tetragonal copper indium diselenide (No. 115) by DFT (LDA) => volume 23.3 Å³/atom; vs measured: CuInSe2 (I-42d): volume = 24.29 Å³/atom (diffraction)
tetragonal Ba₄Sn₃O₁₀ (No. 139) by SOGGA (remark: doubtful) => hole mass (harmonic mean over directions) 1.363 m_e
cubic Rb₂LiScCl₆ (No. 225) by WC => calculated smallest direct gap 3.733 eV
tetragonal Sc₂MoZn₅ (No. 107) by AM05 (remark: doubtful: it includes the strain energy of another functional's geometry) => formation energy -0.12 eV/atom
BaSr2Ga4O9 (R32) by DFT-PBEsol => volume 12.2 Å³/atom
Zn2HfTiO6 (R3) by WC (remark: doubtful: it includes the strain energy of another functional's geometry) => formation energy -2.55 eV/atom
cubic ZrNbAl₄ (No. 216) by hybrid DFT (HSE06) => formation energy -0.48 eV/atom
TaNi5 (Cmmm) by mBEEF => density of states within about 0.2 eV of the Fermi level 0.836 states/eV per atom
NaY2AgSe4 (P2/m), at 4 GPa by DD-r2SCANH => calculated smallest direct gap 3.071 eV
trigonal Cd₂HgSeTe₂ (No. 156) by DFT (r2SCAN) (remark: doubtful: the gap is so narrow that the bands may be inverted) => mean electron effective mass 0.04 m_e
α-Zr (P63/mmc) by rev-vdW-DF2 => density of states within about 0.2 eV of the Fermi level 1.118 states/eV per atom, mean Fermi velocity 2.859 10⁵ m/s
rhombohedral copper chromium diselenide (No. 160) by HSE12s => volume 19.5 Å³/atom; vs measured: volume = 18.89 Å³/atom (diffraction)
NaCdAs (F-43m) by DFT (r2SCAN) => lattice constant a 6.544 Å, density 4.985 g/cm³, mean distance to the nearest neighbour 2.834 Å
tetragonal CaCdF₄ (No. 123) by AM05 => volume 13.2 Å³/atom
hexagonal Ni₂Co₃Pd (No. 187), -0.5% (112̄0) biaxial strain by hybrid DFT (HSE06) (remark: doubtful: the cell isn't fully relaxed) => density of states within about 0.2 eV of the Fermi level 0.262 states/eV per atom, spin polarisation near the Fermi level -15.02 %, largest spin moment on one atom 2.339 μB, energy relative to the unstrained cell -140.8 meV/atom, mean in-plane stress, positive in tension -4.144 GPa
N4I3BrCl4 (P-1) by PET-OMat-S+D3(BJ) (machine-learned potential) => formation energy -0.39 eV/atom
tetragonal Ag₃TiRh₄ (No. 123) by DFT-PBEsol => density of states within about 0.2 eV of the Fermi level 1.307 states/eV per atom, shear modulus (Hill average) 66.90 GPa, Young's modulus (Hill average) 179.8 GPa, elastic constant C11 249.8 GPa, elastic constant C12 167.3 GPa, elastic constant C13 163.8 GPa
TaPd2Ni (P4/mmm), -3.6% biaxial strain in the (001) plane by WC => density of states within about 0.2 eV of the Fermi level 1.765 states/eV per atom, mean Fermi velocity 1.670 10⁵ m/s, largest spin moment on one atom 0.000 μB, spin polarisation near the Fermi level 16.08 %
CuZnCl3 (Cmc21) by r2SCAN+D3(BJ) => mean electron effective mass 0.36 m_e
AlGe2Sb (I-42d) by hybrid DFT (HSE06) => mean electron effective mass 0.15 m_e
SrAlSnH (P3m1) by PET-OMat-S+D3(BJ) (machine-learned potential) (remark: without LO-TO splitting) => highest zone-center phonon frequency 1309 cm-1
orthorhombic Ga₅P₄Sb (No. 44) by r2SCAN+D3(BJ) => calculated smallest direct gap 1.058 eV
rhombohedral Ba₃Bi₂ (No. 148) by PET-OMat-S (machine-learned potential) => formation energy -0.92 eV/atom
α-tin(II) sulfide (No. 62), -2.4% (010) biaxial strain by PET-OMat-S (machine-learned potential) (remark: without LO-TO splitting) => highest zone-center phonon frequency 278 cm-1